DFT results

We ran MACE-MPA-0 (machine-learned potential) on a neutral Ag-on-Co antisite defect (Ag_Co) (next to 5 Ag, 2 Co and 5 Cu) in intermetallic Co₂Ag₃Cu₂ in Cm (35-atom cell, from the pure elements) and found that its ΔE_f is -0.66 eV.
We ran HSE12s on an isolated sheet of AlOCl in Pca2₁ (2 layers) and found that its average electron effective mass is 0.47 m_e.
We ran PBEsol on the magnesium cadmium zinc sulfide MgCd₃Zn₂S₆ in P31m (remark: without LO-TO splitting) and found that its highest Γ-point phonon frequency is 327 1/cm.
When Ag₂CdGeS₄ in Pna2₁ is calculated with HSE06, the calculated widest gap in the density of states around E_F is 2.024 eV and the calculated gap between the highest occupied and lowest unoccupied levels is 2.024 eV. As measured, it has a band gap of 2.32 eV (UV/vis/NIR diffuse reflectance).
We ran PET-OMat-S (machine-learned potential) on intermetallic Y₄IrAg₃ in P4/mmm and found that its elastic modulus C44 is 34.93 GPa and its Poisson's ratio from the Hill-averaged bulk and shear moduli is 0.370.
When NaSr₃PbB₃N₆ in R3̄m is calculated with mTASK, the orientationally averaged effective hole mass (harmonic average) is 0.734 m_e.
When Re at the Mo position (Re_Mo) (next to 4 S and 2 Te) in a sheet of Mo₂S₃Te (1 in 12) is calculated with PBEsol (remark: doubtful), the electron work function is 4.56 eV.
When a neutral Nb interstitial in Li7NbO6 in R3 (28-atom cell, from the pure elements) is calculated with revTPSS (remark: doubtful: it includes the strain energy of another functional's geometry), the ΔE_f is 3.34 eV.
We ran PBEsol on the yttrium palladium silicide YPd₂Si in P6₃/mmc and found that its bulk elastic modulus is 132 GPa.
When a (100)-oriented surface of intermetallic Ta₆Ru₅Rh in C2/m (18.7 Å film) is calculated with r2SCAN+SOC, the electron work function is 4.60 eV.
We ran LDA on Bi at the Te position (Bi_Te) in sodium gallium telluride NaGaTe₂ in I4̄2d (1 in 16) (remark: doubtful: it includes the strain energy of another functional's geometry) and found that its substitution energy is 1.74 eV.
When P substituting for Se (site 2 of 2) in Pt3Se4 in R-3m (1 in 16) is calculated with r2SCAN+rVV10, the substitution energy is -0.08 eV.